DFT results

CsInVCl6 (P312, No. 149), (11-20) surface, 6.5 Å film by DFT-PBEsol (remark: not the ground state) → ionization potential 4.45 eV
La6ZrO12 (R-3, No. 148), neutral O vacancy (V_O) (next to 4 La), 38-atom cell, from the pure elements by DFT-HSE06 (remark: doubtful: it includes the strain energy of another functional's geometry) → defect formation energy -2.21 eV
Cs2ZrSe3 (Cmcm), neutral O interstitial, 24-atom cell by DFT-HSE06 → calculated largest energy gap near the Fermi level 2.346 eV, calculated highest occupied to lowest unoccupied eigenvalue gap 2.346 eV
Ta2W3Mo2 (R-3m, No. 166) by PBEsol+DMFT → largest persistent d-electron local moment in the paramagnet 0.053 μ_B, max. instantaneous d moment 1.710 μ_B, quasiparticle mass enhancement 1.022
SrAl (R-3m, No. 166), (11-20) surface, 4.5 Å film by DFT (LDA) (remark: doubtful: it includes the strain energy of another functional's geometry) → specific surface energy 0.71 J m⁻²
InAl5As6 (C2), neutral In vacancy, 48-atom cell by DFT-HSE06 → mean radial displacement of the defect's first coordination shell (positive outward) -0.142 Å, maximum host-atom displacement 0.143 Å
Sb3Te2Se2 (C2/m), (110) surface, 12.2 Å film by DFT-r2SCAN → avg. NN distance rNN 2.768 Å, slab thickness between the outermost nuclei 10.66 Å, minimum nearest-neighbour distance 2.637 Å
ZrSnS4 (C2/m) by r2SCAN+D3(BJ) → a-axis length 13.51 Å, length of lattice vector b 3.660 Å, cell parameter along the c axis 12.76 Å, density 4.067 g/cm^3, avg. NN distance rNN 2.543 Å, cell angle beta (conventional cell) 118.9 deg
Ru2AgCu3 (Pm) by DFT-PBEsol → atomic volume 13.2 Å^3/atom
K2CuP (Cmcm), neutral P-on-Cu antisite, 32-atom cell by DFT-HSE06 → calculated largest energy gap near the Fermi level 1.443 eV, calculated highest occupied to lowest unoccupied eigenvalue gap 1.443 eV
La2Ag3GaAl4 (P-4m2, No. 115) by DFT-r2SCAN → a-axis length 4.420 Å, cell parameter along the c axis 10.81 Å
W3Si4 (I4/mmm), (100) surface, 6.3 Å film by r2SCAN+SOC → work function Φ 4.58 eV
TiPt3S3Se5 (Cm, No. 8), neutral S antisite on the Se site (S_Se) (site 2 of 5), 24-atom cell, from the pure elements by PET-MAD-S 1.6+D3(BJ) (machine-learned potential) → defect formation energy -0.19 eV
ZrSe2 (R-3m), sheet, 3 layers by TASK → hole effective mass mh* harmonically averaged over directions 0.229 m_0
WC-type NbN (P-6m2, No. 187) by revTPSS → density of states within about 0.4 eV of the Fermi energy 0.145 states/eV per atom
K4W2OCl10 (Fmmm, No. 69) by DFT-r2SCAN → a-axis length 9.960 Å, length of lattice vector b 9.962 Å, cell parameter along the c axis 17.82 Å
CeCr2CSi2 (P4/mmm, No. 123), neutral Cr vacancy (V_Cr), 24-atom cell, from the pure elements by DFT-PBEsol → defect formation energy 2.54 eV
SrH2F4 (Fddd) by DFT-r2SCAN → strong-absorption onset (α = 10 μm⁻¹) 9.312 eV, reflectivity at 589 nm 2.707 %, refractive index at 589 nm 1.394, k at 589 nm 0.000, refractive index at 193 nm 1.464, k at 193 nm 0.000
Mg2TiO4 (Pbam, No. 55), Bi replacing Ti (Bi_Ti), 1 in 4 by DFT-r2SCAN (remark: doubtful) → total spin moment ms of the cell 0.500 μ_B, largest local magnetic moment (spin contribution) 0.082 μ_B
Rb2SrZn2Se3S (Cm, No. 8) by revTPSS (remark: doubtful: it includes the strain energy of another functional's geometry) → E_form -1.22 eV per atom
CuAu-ordered CuInS2 (P-4m2, No. 115) by DFT-PBEsol → atomic volume 20.8 Å^3/atom [measured: CuInS2 (I-42d): volume 21.20 Å³/atom (diffraction)]
RuRhCo (I4mm, No. 107), (110) surface, 9.3 Å film by HISS (remark: doubtful: the cells may be in different spin or electronic states, so their differences needn't come from the stated change) → largest local magnetic moment (spin contribution) 2.510 μ_B
ScZr4In (Cmmm, No. 65), (010) surface, 7.1 Å film by r2SCAN+SOC → density of states within about 0.2 eV of the Fermi energy 1.818 states/eV per atom
ScVSb, film with its surfaces parallel to the (001) planes, about 13 Å thick (on the ordered crystal's own axes) by BEEF-vdW → work function Φ 3.95 eV